DFT results

| formula | symmetry | case | experiment | functional | remark | result |
|---|---|---|---|---|---|---|
| rhombohedral ordered In0.25Ga0.75P | R3m, no. 160 | - | - | r2SCAN+rVV10 | - | hole effective mass mh* harmonically averaged over directions 0.262 mₑ |
| Ga5AlN6 | P3m1 | -1.2% biaxial strain in the (0001) plane | - | HSE06@PBE | - | theoretical VBM–CBM gap 3.54 eV |
| CrVSb2 | P-3m1 | - | - | PBEsol | - | magnetization M 1.00 Bohr magnetons per atom |
| trigonal lutetium yttrium aluminum oxide (LuYAl2O6) | P-3m1, no. 164 | - | - | MACE-MPA-0+D3(BJ) (machine-learned potential) | - | Voigt–Reuss–Hill shear modulus 86.02 GPa; aggregate Young's modulus Y (VRH) 222.2 GPa; C11 246.0 GPa; C12 121.2 GPa; C13 148.4 GPa; C33 285.9 GPa |
| monoclinic ordered W0.5Mo0.5SSe | Cm, no. 8 | -0.8% axial strain in the [010] direction | - | PBE+D3(BJ) | - | mean atomic volume 18.5 Å^3/atom |
| tetragonal iron mercury fluoride (Fe2HgF6) | P4_2/mnm, no. 136 | - | - | r2SCAN | - | largest local spin magnetic moment μ_spin 3.750 μ_B |
| rhombohedral ordered Ga0.5Al0.5Sb | R3m, no. 160 | -3% axial strain in the [11-20] direction | - | PET-OMat-S (machine-learned potential) | - | E(ε) − E(0) 6.998 meV atom⁻¹; uniaxial stress σ (positive in tension) -2.473 GPa |
| tetragonal Au2CuIn intermetallic | P4/mmm, no. 123 | +3% (001) biaxial strain | - | PET-MAD-S 1.6 (machine-learned potential) | - | mean atomic volume 17.1 Å^3/atom |
| orthorhombic Ge2Si | Pmn2_1, no. 31 | - | - | PBE | - | aggregate shear-wave velocity VS 3.520 km s⁻¹; elastic Debye temperature θD 408.2 K |
| Fe6AuSn4 | R-3m | - | - | PBE | - | density of states within about 0.4 eV of the Fermi energy 0.644 states/eV per atom; spin polarization around the Fermi energy -29.38 %; largest local spin magnetic moment μ_spin 2.137 μ_B |
| WMo3S6Se2 | Pmm2 | - | - | GFN1-xTB (tight binding) | doubtful: it relaxed to a cell whose proportions differ from the given one's by over 8% | bulk modulus 53 GPa |
| LaRu3Si2 | P6/mmm | -2.4% biaxial strain in the (0001) plane | - | PBE | doubtful | density of states within about 0.2 eV of the Fermi energy 1.042 states/eV per atom |
| monoclinic ordered Sn0.5Ge0.25Si0.25O2 | C2/m, no. 12 | - | - | PBEsol | - | hole effective mass mh* harmonically averaged over directions 1.474 mₑ |
| 15R-zinc(II) sulfide | - | - | volume 19.85 Å³/atom (15-layer polytype, diffraction) | PET-MAD-S 1.6 (machine-learned potential) | - | mean atomic volume 19.6 Å^3/atom |
| orthorhombic ordered Ta0.5Nb0.5O2 | Cmmm, no. 65 | - | - | PET-OMat-S (machine-learned potential) | - | bulk modulus 232 GPa |
| V3Ti3Al2C4 | P3m1 | - | - | PBE | - | density of states within about 0.4 eV of the Fermi energy 0.445 states/eV per atom |
| cubic zinc indium selenide | Fd-3m, no. 227 | - | ZnIn2Se4 (alloy, I-42m): smallest direct gap 1.82 eV | TPSS | - | theoretical smallest direct gap 0.501 eV |
| cubic calcium sulphate | F-43m, no. 216 | uniaxial strain ∥ [111]: +2%, transverse dimensions constant | - | RPBE | - | E(ε) − E(0) 1.782 meV atom⁻¹; uniaxial stress σ (positive in tension) 1.064 GPa |
| orthorhombic titanium vanadium germanide (TiVGe4) | F222, no. 22 | -1.6% axial strain in the [100] direction | - | PBE | - | density of states within about 0.2 eV of the Fermi energy 0.450 states/eV per atom; E(ε) − E(0) 2.294 meV atom⁻¹; uniaxial stress σ (positive in tension) -2.968 GPa |
| monoclinic titanium iridium silicide (Ti3IrSi4) | Pm, no. 6 | +1% (001) biaxial strain, out-of-plane dimension fixed | - | PBEsol | - | density of states within about 0.2 eV of the Fermi energy 0.562 states/eV per atom; E(ε) − E(0) 3.227 meV atom⁻¹; average in-plane stress (σxx + σyy)/2 (tensile > 0) 3.860 GPa |
| rhombohedral Tl2CdSe2O6 | R-3m, no. 166 | - | - | r2SCAN | doubtful | electron band mass 0.76 mₑ |
| 2H-tungsten disulphide | - | +1.5% (0001) biaxial strain | - | rVV10 | - | electron band mass 0.46 mₑ |
| tetragonal strontium titanium oxide | P4mm, no. 99 | -0.8% (001) biaxial strain | unstrained SrTiO3 (cubic perovskite, Pm-3m): highest zone-centre phonon 544 cm⁻¹ (single crystal, 300 K, infrared ellipsometry) | MACE-MPA-0 (machine-learned potential) | without LO-TO splitting | highest Γ-point phonon frequency 562 cm-1 |
| monoclinic TiSiC2 | Cm, no. 8 | -1.2% (001) biaxial strain | - | PET-OMat-S (machine-learned potential) | - | mean atomic volume 11.7 Å^3/atom |